Simulation summary

According to DFT (r2SCAN), KPb₂Se₂Br in I4/mmm has a hole mass in the heaviest direction of 2.52 mₑ, a holes' distance to the next band at their edge of 0.57 eV, an electrons' least distance to the next band, among the states near their edge of 0.13 eV, a holes' least distance to the next band, among the states near their edge of 0.21 eV and a mean mass of the heavier carrier in r2SCAN of 0.24 mₑ.

At the r2SCAN+rVV10 level, Li₂ThN₂ in P-3 shows a volume of 12.9 Å³ per atom. Experiment gives Li2ThN2 (P-3) a volume of 13.11 Å³/atom (diffraction).

At the DFT (r2SCAN) level, RhCu7Be8 in Pm-3m shows a phonon-limited resistivity at 300 K of 9.8 μΩ cm.

At the a learned potential, on a structure that the potential relaxed and DFT didn't level, TaPt₂Zn in I4/mmm shows a volume by a learned potential, on a structure that it relaxed and DFT didn't of 15.08 Å³ per atom, a formation energy by a learned potential, on a structure that it relaxed and DFT didn't of -0.561 eV per atom and an energy above rivals by a learned potential, on a structure that it relaxed and DFT didn't of 118 meV per atom.